Simulation summary

Task: estimate the HSE06 result for BeHg3TeS3 [#160] (under uniaxial strain of -2.4% in the [1-100] direction, other dimensions fixed).
Answer: computed E_g^dir 1.266 eV, strain energy 3.707 meV atom⁻¹ and σ (uniaxial, tension positive) -2.035 GPa

Q: What does HSE06 give for SrMg3S4 [#123]?
A: The computed E_g^dir is 3.244 eV.

Q: What does WC give for BaPbSe2 [P63/mmc] (on the lattice of BaCaSe2)?
A: The computed E_g^dir is 1.183 eV.

Q: What does HSEsol give for ordered Hg0.2Mg0.8S0.2Te0.8 [#160]?
A: The computed E_g^dir is 1.379 eV and the hole conductivity effective mass (directional harmonic mean) is 0.272 m_e.

Task: estimate the HSE06 result for In6AlAs7 [#160] (in the unit cell of In6AlP7).
Answer: computed E_g^dir 1.202 eV

Q: What does HSE06 give for ZrOSe [#129]?
A: The computed E_g^dir is 1.320 eV.

Q: What does GW (G0W0 from r²SCAN) give for HgZnTe2 [P-4m2]?
A: The computed E_g^dir is 0.801 eV.

Q: What does LDA give for KSrBiI6 [#149]?
A: The computed E_g^dir is 2.718 eV.

Q: What does HSE06 give for ordered Sc0.25Ga0.25Al0.5N [#8] (uniaxial strain ∥ [001]: -1%)?
A: The computed E_g^dir is 4.635 eV.

Task: estimate the HSE06 result for Ag2ZnSnS4 [I-4] (at 8 GPa).
Answer: computed E_g^dir 1.815 eV

Task: estimate the AM05 result for CdZn4Te5 [I-4m2].
Answer: computed E_g^dir 1.015 eV

Task: estimate the HSE06 result for Ge3N2O3 [#63].
Answer: computed E_g^dir 3.412 eV, polycrystalline shear modulus in the Voigt-Reuss-Hill approximation 81.38 GPa, Hill-averaged Young's modulus 212.1 GPa, VRH Poisson's ratio 0.303, longitudinal sound velocity v_l (polycrystalline) 7.075 km s⁻¹ and transverse elastic wave velocity in the polycrystal 3.760 km s⁻¹

Task: estimate the HSE06 result for Al3As2Sb [Imm2].
Answer: computed E_g^dir 1.730 eV

Task: estimate the HSE06 result for Ba2LaNbO6 [C2/m] (+2% uniaxial strain along [010], other dimensions held).
Answer: computed E_g^dir 4.606 eV

Task: estimate the DD-RSH-CAM result for Y2TeSeF2 [#12] ((010) biaxial strain, ε = -0.5%).
Answer: computed E_g^dir 2.100 eV

Q: What does HISS give for ordered Hg0.4Zn0.6S0.2Te0.8 [#160] (in the unit cell of Cd2Zn3STe4)?
A: The computed E_g^dir is 0.802 eV.

Q: What does r²SCAN0 give for AgZn3InTe5 [#1]?
A: The computed E_g^dir is 2.641 eV.

Task: estimate the HSE06 result for AlInWO6 [#149] ((10-10) biaxial strain, ε = -2%).
Answer: computed E_g^dir 4.041 eV

Task: estimate the HSE06 result for Si7C [Amm2] (remark: doubtful).
Answer: computed E_g^dir 0.201 eV

Task: estimate the M05-2X result for Au2S [#224].
Answer: computed E_g^dir 5.332 eV

Task: estimate the GW (G0W0 from r²SCAN) result for ScNaTe2 [R3m].
Answer: computed E_g^dir 2.574 eV

Task: estimate the HSE06 result for Ba3SrNb2O9 [P-3m1] (+1.2% biaxial strain in the (0001) plane).
Answer: computed E_g^dir 4.401 eV

Q: What does B3LYP give for Sr4SiGeO8 [F222] (+1.5% shear strain between [100] and [001])?
A: The computed E_g^dir is 5.679 eV, the strain energy is 0.385 meV atom⁻¹ and the shearing stress (τ) is 0.513 GPa.

Task: estimate the HSE06 result for Pb7SnTe8 [#225].
Answer: computed E_g^dir 0.773 eV

Task: estimate the r2SCAN result for BaInSiH [#156].
Answer: computed E_g^dir 1.153 eV

Q: What does HLE17 give for KSnH [#11]?
A: The computed E_g^dir is 0.818 eV.

Q: What does HSE06+D3 give for LiI [P-3m1] (+1% uniaxial strain along [1-100])?
A: The computed E_g^dir is 5.200 eV, the strain energy is 0.127 meV atom⁻¹ and the σ (uniaxial, tension positive) is 0.123 GPa.
Experiment gives unstrained LiI (Fm-3m) a band gap of 5.9 eV.

Task: estimate the PBEsol result for ZnCd2S3 [#36].
Answer: computed E_g^dir 1.354 eV

Task: estimate the HSE06 result for GeO2 [Ima2] (+2% uniaxial strain along [100], other dimensions held).
Answer: computed E_g^dir 5.700 eV
Experimentally, unstrained GeO2 (rutile, P42/mnm) has a band gap of 4.68 eV (10 K, optical absorption).

Task: estimate the HSE06 result for Fr5CuO2Po [#123] (uniaxial strain ∥ [110]: +1%).
Answer: computed E_g^dir 1.312 eV

Task: estimate the PBEsol result for ordered CsO4I0.5Br0.5 [#119].
Answer: computed E_g^dir 2.522 eV

Task: estimate the HSE06 result for TlAsF6 [#148].
Answer: computed E_g^dir 6.320 eV